Computed values

r²SCAN run on Co3Cd4Sn3 (space group Im-3m) finished: volume = 19 Å³ per atom
r²SCAN run on Co₅Al (space group Cmmm) finished: volume = 11 Å³ per atom
r²SCAN run on MnFe₃B₂ (space group Pmmn) finished: volume = 9 Å³ per atom
r2SCAN+U run on NiCrO₃ (space group R3c) finished: volume = 9 Å³ per atom
r²SCAN run on Li₂ZnS₂ (space group P4̄m2), spin polarization neglected finished: volume = 17 Å³ per atom
r²SCAN run on Mn₄Hg (space group I4/m) finished: volume = 16 Å³ per atom
r²SCAN run on NbV₃S₈ (space group Cm) finished: volume = 19 Å³ per atom
r2SCAN+rVV10 run on TlSbSe₂ (space group P2₁/m) finished: volume = 28 Å³ per atom [measured: TlSbSe2 (Cmmm): volume 28.21 Å³/atom (diffraction)]
r²SCAN run on Y₂Mg₄C₃Se (space group P2₁/m) finished: volume = 19 Å³ per atom
r2SCAN+rVV10 run on Ti₂Ni₃Bi₃ (space group P4/m) finished: volume = 19 Å³ per atom
r²SCAN run on KCu₂Cl₄F (space group P1̄) finished: volume = 24 Å³ per atom
r2SCAN+U run on TlFeO(CO₃) (space group P6₃/m) finished: volume = 15 Å³ per atom
PBEsol run on Nb₃Fe₂Co₄Al₃ (space group P3̄m1) finished: volume = 13 Å³ per atom
r²SCAN run on LiMn₂Pd₃ (space group Pmma) finished: volume = 14 Å³ per atom
r²SCAN run on Ta21Os8C18 (space group P-3) finished: volume = 12 Å³ per atom
r2SCAN+U run on Mn₂IrO₆ (space group P3̄1m) finished: volume = 10 Å³ per atom
r²SCAN run on Ti2Mn3Ga (space group P63/mmc) finished: volume = 15 Å³ per atom
r²SCAN run on Sn₂Ge₂Te₃ (space group R3̄m) finished: volume = 32 Å³ per atom
r²SCAN run on SrMoSiO₆ (space group Pc) finished: volume = 15 Å³ per atom
r²SCAN run on Ba2Ge2Bi (space group Pmn21) finished: volume = 38 Å³ per atom
r2SCAN+rVV10 run on SbSiTe4 (space group P-1) finished: volume = 33 Å³ per atom
r2SCAN+rVV10 run on Er(OH)Se (space group Pnma) finished: volume = 16 Å³ per atom
r²SCAN run on RbPO₃ (rubidium polyphosphate) (space group P1) finished: volume = 17 Å³ per atom [measured: RbPO3 (P21/c): volume 16.50 Å³/atom (diffraction)]
r²SCAN run on VCo₃Pd₂ (space group C2/m) finished: volume = 13 Å³ per atom